Task: estimate the optB88-vdW result for SnBiSe<sub>3</sub> (R-3, rhombohedral) (+1.6% biaxial strain parallel to (0001)) (remark: doubtful: the gap is so narrow that the bands may be crossed or inverted).
Answer: calculated band gap 0.03 eV

Task: estimate the HSE06@PBE result for MoWO6 (P4mm).
Answer: calculated band gap 1.80 eV

Q: What does HSE06 hybrid DFT give for VNb<sub>7</sub> (P4/mmm, tetragonal)?
A: The calculated band gap is 0.00 eV.

Task: estimate the HSE06+D3 result for C<sub>2</sub>F<sub>6</sub>Hg<sub>2</sub>O<sub>6</sub>S<sub>2</sub> (P-1, triclinic) (external pressure of 1.5 GPa).
Answer: calculated band gap 4.88 eV

Task: estimate the RS-DDH result for LuScCu<sub>2</sub>O<sub>2</sub>Se<sub>2</sub> (P4mm, tetragonal).
Answer: calculated band gap 2.06 eV

Task: estimate the B3PW91 result for Li<sub>2</sub>MoS<sub>4</sub> (Fd-3m, cubic).
Answer: calculated band gap 2.04 eV

Task: estimate the HSEsol result for Pd<sub>3</sub>Ag<sub>2</sub> (P4/mmm, tetragonal) (-1% biaxial strain parallel to (001)).
Answer: calculated band gap 0.00 eV

Q: What does PBEsol+DMFT give for Ti<sub>2</sub>Cl<sub>3</sub>Br<sub>3</sub> (Amm2, orthorhombic) (-1.5% biaxial strain parallel to (010))?
A: The calculated band gap is 0.00 eV.

Task: estimate the HSE06 hybrid DFT result for HfPt3 (Pm-3m) (on the lattice of CrPt3).
Answer: calculated band gap 0.00 eV

Q: What does LAK give for Sr<sub>3</sub>MgFe<sub>2</sub>O<sub>9</sub> (P-3m1, trigonal)?
A: The calculated band gap is 0.52 eV.

Q: What does HSEsol give for Pt<sub>3</sub>Se<sub>2</sub> (R32, rhombohedral)?
A: The calculated band gap is 0.00 eV.

Q: What does B3LYP give for BaHfAsPO<sub>8</sub> (Cm, monoclinic) (+1.6% biaxial strain parallel to (100))?
A: The calculated band gap is 6.63 eV.

Q: What does DSH give for indium germanate (P4<sub>3</sub>2<sub>1</sub>2, tetragonal) (lattice parameters set to Y<sub>2</sub>Ge<sub>2</sub>O<sub>7</sub> values)?
A: The calculated band gap is 4.30 eV.
In the lab, unstrained In2Ge2O7 (C2/m) shows a band gap of 4.43 eV.

Task: estimate the GGA-PBEsol result for Fe<sub>2</sub>Ni<sub>12</sub>AlGa (I4/mmm, tetragonal).
Answer: calculated band gap 0.00 eV

Q: What does HSE06 hybrid DFT give for Al<sub>7</sub>PN<sub>2</sub>Sb<sub>4</sub> (R3m, rhombohedral)?
A: The calculated band gap is 0.00 eV.

Q: What does MS0 give for CsZn4Bi2As (P4/mmm)?
A: The calculated band gap is 0.00 eV.

Task: estimate the GLLB-SC result for cubic cadmium selenide (F-43m, cubic).
Answer: calculated band gap 1.37 eV
Experiment gives CdSe (F-43m) a band gap of 1.7 eV (sphalerite, 300 K, direct).

Task: estimate the HSE06 hybrid DFT result for MnP-type nickel monosilicide.
Answer: calculated band gap 0.00 eV
When it is measured, the band gap is 0 eV (metallic, no gap).

Task: estimate the WC result for NiCo6Al (P4/mmm).
Answer: calculated band gap 0.00 eV

Q: What does rMS-RPBEl give for ruthenium(III) iodide (P6<sub>3</sub>/mcm, hexagonal)?
A: The calculated band gap is 0.00 eV.

Q: What does HSE06 hybrid DFT give for MgSc<sub>2</sub>SiN<sub>4</sub> (I-42m, tetragonal)?
A: The calculated band gap is 3.64 eV.

Task: estimate the B1WC result for In<sub>2</sub>Ti<sub>2</sub>O<sub>7</sub> (C2/m, monoclinic) ((001) plane strained biaxially by +2%, remaining dimensions unchanged).
Answer: calculated band gap 4.37 eV

Q: What does HSE06 hybrid DFT give for calcium metavanadate (C2/m, monoclinic) ((001) plane strained biaxially by +2.4%, remaining dimensions unchanged)?
A: The calculated band gap is 4.52 eV.

Task: estimate the HSE06 hybrid DFT result for HfCuIr<sub>2</sub>Co<sub>2</sub>Al<sub>2</sub> (P-4m2, tetragonal).
Answer: calculated band gap 0.00 eV

Task: estimate the HISS result for Mn4Si7 (P-4c2) (-1.6% uniaxial strain along [001]).
Answer: calculated band gap 1.59 eV
In the lab, unstrained Mn4Si7 (P-4c2) shows a band gap of 0.6 eV (from intrinsic conduction above 500 C, compositions MnSi1.73 to MnSi1.75).

Q: What does HSE06 hybrid DFT give for Mg<sub>2</sub>Cu<sub>3</sub>SbO<sub>6</sub> (R-3c, rhombohedral) (-1.6% biaxial strain parallel to (10-10))?
A: The calculated band gap is 2.63 eV.

Task: estimate the DFT-LDA result for cubic titanium disulfide (Fd-3m, cubic) ((110) plane strained biaxially by +2%, remaining dimensions unchanged).
Answer: calculated band gap 0.00 eV
When TiS2 (P-3m1) is measured, the band gap is 0.3 eV (give or take 0.1, an indirect gap, at an unstated temperature, by angle-resolved photoemission, on a nearly stoichiometric sample).

Task: estimate the mTASK result for Pb4CdS3Se2 (I4mm).
Answer: calculated band gap 1.14 eV

Q: What does GGA-PBEsol give for Mg<sub>4</sub>ZnSSe<sub>4</sub> (P1, triclinic) (-1% [001] uniaxial strain)?
A: The calculated band gap is 2.35 eV.

Q: What does DFT-LDA give for ZrAuAl (Imma, orthorhombic)?
A: The calculated band gap is 0.00 eV.

Task: estimate the evGW0@r²SCAN result for Li4Sr4Bi3Sb (I4mm) (-0.75% uniaxial strain along [100]).
Answer: calculated band gap 1.39 eV

Task: estimate the HSE06 hybrid DFT result for Zn2N (P42/mnm).
Answer: calculated band gap 0.00 eV